Simulation summary

When NbSn2Se2S4 [#12] ((001) biaxial strain, ε∥ = +1.5%, ε⊥ = 0) is calculated with DFT-LDA, the theoretical band gap is 0.00 eV.

When MnPtCu2 [P4/mmm] (at 7.5 GPa) is calculated with vdW-DF, the theoretical band gap is 0.00 eV.

We ran HSE on Yb6O6SeS2 [#162] (remark: 4f levels left out) and found that its theoretical band gap is 3.71 eV.

We ran HSE on the La-Zn-Al compound LaZn3Al [#107] (uniaxially strained by +0.8% along [110]) and found that its theoretical band gap is 0.00 eV.

When Ti2MoIr2CoAl2 [#115] is calculated with r²SCAN (remark: doubtful), the theoretical band gap is 0.00 eV.

We ran sX-LDA on Si2CP4 [#41] and found that its theoretical band gap is 0.20 eV.

When the Cu-Al compound Cu2Al [#139] (in the Ni2Al lattice) is calculated with HSE, the theoretical band gap is 0.00 eV.

We ran evGW@r²SCAN on sodium lithium zinc sulfide (NaLiZnS2) [#156] and found that its theoretical band gap is 4.26 eV. When NaLiZnS2 (alloy, P-3m1) is measured, the band gap is 3.41 eV (UV-Vis transmission).

When the Ca-Zn-Cd-Sn compound Ca8Zn6CdSn [#65] is calculated with optPBE-vdW, the theoretical band gap is 0.00 eV.

When the Ni-Fe compound Ni3Fe [#139] (in the Ni3Al lattice) is calculated with GGA-PBEsol, the theoretical band gap is 0.00 eV.

When A-lanthana (biaxially strained by +1% in the (11-20) plane) is calculated with PBE0@PBE, the theoretical band gap is 6.42 eV. As measured, unstrained La2O3 (P-3m1) has a band gap of 6.0 eV.

We ran GFN1-xTB (tight binding) on an atomically thin sheet of NbS2 (niobium disulfide) (uniaxial strain of +2% in the sheet plane, transverse to the shortest primitive vector) and found that its theoretical band gap is 0.00 eV.

We ran HSE06+D3 on C14H12O8S4 [#2] (biaxially strained by -2% in the (001) plane) and found that its theoretical band gap is 1.62 eV.

When the Nb-Ta-W compound NbTa2W5 [#6] is calculated with HSE03, the theoretical band gap is 0.00 eV.

When Cl (chlorine) [#12] is calculated with rev-vdW-DF2, the theoretical band gap is 1.49 eV.

We ran GW (G0W0@PBEsol) on h-boron nitride and found that its theoretical band gap is 5.10 eV. Measurements on it find a band gap of 5.8 eV (hexagonal, direct).

We ran DSH on lanthanum scandium copper oxide (LaScCu2O4) [#164] and found that its theoretical band gap is 4.45 eV.

When magnesium cadmium copper phosphide (MgCdCu4P4) [#12] is calculated with HSE, the theoretical band gap is 0.00 eV.

We ran MN15-L on the Mg-Sn-Bi compound MgSnBi2 [#123] and found that its theoretical band gap is 0.00 eV.

We ran GGA-PBEsol on the Mn-Pt compound Mn3Pt5 [#10] (biaxially strained by +0.5% in the (001) plane) and found that its theoretical band gap is 0.00 eV.

When barium strontium bismuth oxide (BaSrBi4O12) [#12] (biaxially strained by +1.6% in the (001) plane) is calculated with DSH, the theoretical band gap is 3.75 eV.

When AgCuTeO4 [#82] is calculated with rVV10, the theoretical band gap is 0.00 eV.

We ran r²SCAN on Ga4SiC4 [#186] (in the Al4SiC4 lattice) and found that its theoretical band gap is 1.31 eV.

We ran GGA-PBEsol on the Ni-Pt-Mn compound Ni2PtMn [#47] and found that its theoretical band gap is 0.00 eV.